First-principles data

We ran DFT-PBEsol on Cu3NbTi [I4mm] and found that its atomic volume is 13.7 Å³ per atom. We ran DFT-PBEsol on Nb2LiNaO6 [R3] (biaxial ε_∥ = +1.2%, (0001) plane) and found that its atomic volume is 11.5 Å³ per atom. We ran DFT-r2SCAN on CaCl2 [Fm-3m] and found that its atomic volume is 25.1 Å³ per atom. As measured, CaCl2 (Pnnm) has a volume of 28.09 Å³/atom (diffraction). We ran DFT-PBEsol on Rh2Ba [Fd-3m] (remark: doubtful) and found that its atomic volume is 19.5 Å³ per atom. When C [R-3] is calculated with GFN1-xTB (tight binding), the atomic volume is 5.4 Å³ per atom. In the lab, C (Fd-3m) shows a volume of 5.67 Å³/atom (diffraction). We ran rigid-ion Morse (force field) on Fe3CrCo2O8 [R-3m] and found that its atomic volume is 10.4 Å³ per atom. When Li2AuGe [F-43m] is calculated with DFT-r2SCAN, the atomic volume is 14.8 Å³ per atom. In experiments on it, the volume is 14.68 Å³/atom (diffraction). When NaI [Fm-3m] is calculated with SevenNet-0 (machine-learned potential), the atomic volume is 34.5 Å³ per atom. Experimentally, NaI (Fm-3m) has a volume of 33.90 Å³/atom (diffraction). When NbSe2 [P6_3/mmc] is calculated with r²SCAN+rVV10, the atomic volume is 22.1 Å³ per atom. Experiment gives it a volume of 21.44 Å³/atom (diffraction). We ran DFT-PBE on GeSi8C [Imm2] and found that its atomic volume is 18.4 Å³ per atom. When PbSiP2 [R3m] (+0.8% biaxial strain in the (0001) plane) is calculated with optB88-vdW, the atomic volume is 27.7 Å³ per atom. We ran PET-OMat-S (machine-learned potential) on Ag6Mg [I4/mmm] (under uniaxial strain of -0.5% in the [100] direction) and found that its atomic volume is 18.0 Å³ per atom. When PbInO3 [Pm-3m] is calculated with MACE-MPA-0 (machine-learned potential), the atomic volume is 14.9 Å³ per atom. We ran DFT-PBE on 2H-ZnSe and found that its atomic volume is 23.5 Å³ per atom. Experiment gives it a volume of 22.39 Å³/atom (diffraction). When WSiC2 [P3m1] (under uniaxial strain of +0.5% in the [11-20] direction) is calculated with DFT (LDA), the atomic volume is 11.4 Å³ per atom. When FeRuSr2O6 [P4/mmm] (under uniaxial strain of +0.75% in the [110] direction) is calculated with DFT-PBEsol, the atomic volume is 11.6 Å³ per atom.